Calculations on orthorhombic Pb<sub>2</sub>SnTiS<sub>6</sub> [Pmm2, #25] with PBE yield a ρ of 4.831 g cm⁻³, an average nearest-neighbor distance ⟨d<sub>NN</sub>⟩ of 2.469 angstrom, a cell parameter a of 4.582 angstrom, a unit-cell parameter b of 9.591 angstrom, a c-axis lattice parameter of 6.048 angstrom and an average first-shell bond length around the S site of 2.558 angstrom.
Calculations on monoclinic Cu<sub>2</sub>InGaO<sub>4</sub> [C2/m, #12] with LDA yield a conduction-band effective mass of 0.46 m_e.
Calculations on a 2D slab of ZnAl<sub>2</sub>O<sub>4</sub> (zinc aluminate) with HSE06@PBE yield a calculated smallest valence-to-conduction band gap at the same k-point of 3.709 eV.
Calculations on hexagonal AgAuGa<sub>2</sub>O<sub>4</sub> [P-6m2, #187] with LAK yield a calculated energy gap of 0.25 eV.
With PBE, we obtain for LaYSc2O6 [I-42m] (remark: doubtful: it includes the strain energy of another functional's geometry) an E<sub>f</sub> of -3.41 eV/atom.
Calculations on orthorhombic TiGeSi [F222, #22] with PBEsol yield a density of electronic states g(E) within roughly 0.2 eV on either side of the Fermi level of 0.365 states/eV per atom.
With rigid-ion Morse (force field), we obtain for tetragonal ordered Mg<sub>0.2</sub>Zn<sub>0.8</sub>O [I-4, #82] a Hill shear modulus of 36.27 GPa, a Hill-averaged Young's modulus of 100.4 GPa, a C11 of 182.8 GPa, a C12 of 116.7 GPa, a C13 of 135.5 GPa and a C33 of 164.0 GPa.
Calculations on cubic perovskite SrNbO3 [Pm-3m] (-0.5% uniaxial strain along [110]) with PBE yield a wavenumber of the lowest-lying optical phonon at the Brillouin zone centre (negative if imaginary) of 82.55 cm⁻¹.
Calculations on HfFe6Ge6-type LuMn<sub>6</sub>Sn<sub>6</sub> (under biaxial strain of -1% in the (0001) plane) with PBE yield an out-of-plane strain normal to (0001) of 0.408 %.
Calculations on rhombohedral ordered ZnS<sub>0.5</sub>Se<sub>0.5</sub> [R3m, #160] (under uniaxial strain of +2.25% in the [1-100] direction) with PBE yield a mean transverse strain ε<sub>trans</sub> of -0.621 %.
With PBEsol, we obtain for orthorhombic niobium oxide phosphate (under uniaxial strain of -2% in the [100] direction) a ΔE vs. the undeformed cell of 3.390 meV per atom and a tension-positive uniaxial stress of -3.521 GPa.
Calculations on MgTiO3 [C2/m] (+2% biaxial strain in the (001) plane) with r²SCAN yield a cell parameter a of 11.38 angstrom, a unit-cell parameter b of 3.008 angstrom, a c-axis lattice parameter of 6.481 angstrom, a ρ of 3.738 g cm⁻³, an average nearest-neighbor distance ⟨d<sub>NN</sub>⟩ of 1.904 angstrom and a minimum distance from O to its nearest neighbors of 1.767 angstrom. In the lab, unstrained MgTiO3 (geikielite, R-3) shows a density of 3.895 g/cm³.
With PBE, we obtain for trigonal ordered GaP<sub>0.5</sub>Sb<sub>0.5</sub> [P3m1, #156] (in the Al<sub>2</sub>PSb lattice) an average nearest-neighbor distance ⟨d<sub>NN</sub>⟩ of 2.469 angstrom and a mean distance between the gallium site and the 4 closest atoms of 2.544 angstrom.
With PBEsol, we obtain for cubic strontium hafnate a wavenumber of the lowest-lying optical phonon at the Brillouin zone centre (negative if imaginary) of -57.89 cm⁻¹.
With GFN1-xTB (tight binding), we obtain for monoclinic ordered Si<sub>0.3</sub>Ge<sub>0.7</sub> [Cm, #8] a wavenumber of the lowest-lying optical phonon at the Brillouin zone centre (negative if imaginary) of 61.90 cm⁻¹.
With PBEsol, we obtain for monoclinic Cd<sub>2</sub>Sn<sub>2</sub>AsP<sub>3</sub> [Cm, #8] (remark: doubtful: it includes the strain energy of another functional's geometry) an energy relative to the C2 ordering of 26.67 meV per atom.
Calculations on In2PAs [P-4m2] (+0.75% biaxial strain in the (001) plane) with LDA yield a ΔE vs. the undeformed cell of 0.704 meV per atom and a direction-averaged in-plane stress σ<sub>ip</sub> (positive for tension) of 0.573 GPa.
Calculations on trigonal ordered Si<sub>1.5</sub>Ge<sub>0.5</sub>C [P3m1, #156] (pressure: 1.5 GPa) with GFN1-xTB (tight binding) yield a mean atomic volume of 14.9 A^3/atom.
With LDA, we obtain for β-thorium a density of electronic states g(E) within roughly 0.2 eV on either side of the Fermi level of 1.491 states/eV per atom, a ⟨v<sub>F</sub>⟩ of 5.431 10⁵ m/s and an energy relative to fcc of 129.1 meV per atom.
With PBEsol, we obtain for wurtzite indium(III) nitride [P6<sub>3</sub>mc, #186] a mean atomic volume of 15.5 A^3/atom. As measured, it has a volume of 15.39 Å³/atom (diffraction).
Calculations on tetragonal VO<sub>2</sub>F (vanadium dioxyfluoride) [P4/mmm, #123] (in the NbO<sub>2</sub>F lattice) with r²SCAN yield a density of electronic states g(E) within roughly 0.2 eV on either side of the Fermi level of 0.281 states/eV per atom, a ⟨v<sub>F</sub>⟩ of 3.910 10⁵ m/s and a largest single-site spin moment (m<sub>max</sub>) of 0.732 μB.
With rigid-ion Morse (force field), we obtain for cubic ScAlO<sub>3</sub> (scandium aluminate) [Pm-3m, #221] a mean atomic volume of 10.0 A^3/atom. As measured, ScAlO3 (Pnma) has a volume of 9.30 Å³/atom (diffraction).
Calculations on orthorhombic Ga<sub>4</sub>As<sub>3</sub>Bi [Pmm2, #25] (pressure: 8 GPa) with GFN1-xTB (tight binding) yield a mean atomic volume of 24.0 A^3/atom.
Calculations on rhombohedral Pb<sub>5</sub>SSe<sub>2</sub>Te<sub>2</sub> [R3m, #160] with LAK (remark: doubtful) yield a conduction-band effective mass of 0.17 m_e.
With PBEsol, we obtain for IrS2 [P42/mnm] a density of electronic states g(E) within roughly 0.2 eV on either side of the Fermi level of 0.983 states/eV per atom.
Calculations on orthorhombic Ba<sub>2</sub>BiNbO<sub>6</sub> [Amm2, #38] (pressure: 5 GPa) with r²SCAN (remark: doubtful: the k-mesh, or the interpolation on it, may be too coarse) yield a mean atomic volume of 15.9 A^3/atom.
With MACE-MPA-0 (machine-learned potential), we obtain for monoclinic Hf<sub>3</sub>NiSi<sub>4</sub> [Pm, #6] a mean atomic volume of 16.1 A^3/atom.
Calculations on In2AlP2Sb [Imm2] (+1.5% biaxial strain in the (100) plane, other dimensions held) with PET-OMAD-S (machine-learned potential) yield a wavenumber of the lowest-lying optical phonon at the Brillouin zone centre (negative if imaginary) of 55.28 cm⁻¹.
With vdW-DF-cx, we obtain for rhombohedral BTO [R3m, #160] (-1.5% [0001] uniaxial strain, lateral dimensions fixed) a ΔE vs. the undeformed cell of 2.388 meV per atom and a tension-positive uniaxial stress of -4.085 GPa.
Calculations on hexagonal HfSSe [P6<sub>3</sub>mc, #186] with PBE+D3(BJ) yield a mean atomic volume of 22.7 A^3/atom.
With MACE-MPA-0 (machine-learned potential), we obtain for tetragonal Cr<sub>6</sub>RuIrN<sub>2</sub> [P4/mmm, #123] (under biaxial strain of +3% in the (001) plane) a mean atomic volume of 11.3 A^3/atom.
With PBE+D2, we obtain for tetragonal InGaB<sub>2</sub>N<sub>4</sub> [P-42m, #111] a calculated smallest valence-to-conduction band gap at the same k-point of 1.800 eV.